Simulation summary

With r2SCAN+SOC, we obtain for Ga-site Si (Si_Ga) (site 3 of 7) in Ga7P4As2Sb in R3m, No. 160 (substituted fraction x = 1/21) (remark: doubtful: it includes the strain energy of another functional's geometry) a substitution energy of 1.79 eV.
With LDA, we obtain for the (010) surface of Cu2HgGeSSe3 in Cm (12.1 Å film) (remark: doubtful: it includes the strain energy of another functional's geometry) a surface energy of 0.66 J/m2.
Calculations on a (11-20)-oriented Ca4La surface in R-3m, No. 166 (7.6 Å thick) with vdW-DF3-opt2 (remark: doubtful: it includes the strain energy of another functional's geometry) yield a surface energy of 0.65 J/m2.
Calculations on the (110) surface of Y2PtIn in P4/mmm (10.0 Å film) with PBEsol yield a surface energy of 1.03 J/m2.
With MACE-MPA-0 (machine-learned potential), we obtain for La3Bi2Te in P-3m1 a volume of 36.2 Å³/atom.
With HISS+SOC, we obtain for a (100)-oriented In2AlAs2Sb surface in I-4m2, No. 119 (10.8 Å thick) a calculated smallest direct gap of 1.441 eV.
With PET-OMat-S (machine-learned potential), we obtain for the (001) surface of NbPtSi in Pnma (3.7 Å film) a surface energy of 2.02 J/m2.
Calculations on the (010) surface of Pb4Cd2S3Se3 in C2/m (18.5 Å film) with PBEsol yield an electron affinity of 3.96 eV.
With r2SCAN, we obtain for a (001)-oriented InBr2 surface in Pnna, No. 52 (10.3 Å thick) a surface energy of 0.06 J/m2.
With r2SCAN+D3(BJ), we obtain for a sheet of Mg2SeI2 in R-3m (2 layers) an ionization energy of 6.42 eV.
Calculations on CoPt3 in I4/mmm, No. 139 with PBEsol yield a net moment of 0.67 μB/atom. As measured, Co0.25Pt0.75 (Pm-3m) has a saturation moment per atom of 0.7 μB.
With PBEsol, we obtain for a neutral N interstitial defect (N_i) in Ba8Au2AgP in P2/m, No. 10 (24-atom supercell, referenced to the pure elements) a defect formation energy of -0.72 eV.
With HSE06, we obtain for Mg4Y5Zn in P4/mmm an elastic constant C33 of 58.62 GPa, an elastic constant C44 of 47.41 GPa and a Poisson's ratio (Hill average) of 0.240.
With PBEsol, we obtain for a (010)-oriented Y2LuScO6 surface in P21/c, No. 14 (8.2 Å thick) an ionization energy of 5.58 eV.
Calculations on Cd substituting for Zn in BaZnPb in P63/mmc (1 in 8) with vdW-DF3-opt1 yield a substitution energy of -0.09 eV.
With HSE06, we obtain for Pt substituting for Ru in VRuCoSi3 in R3m (1 in 4) a density of states within about 0.4 eV of the Fermi level of 0.387 states/eV per atom.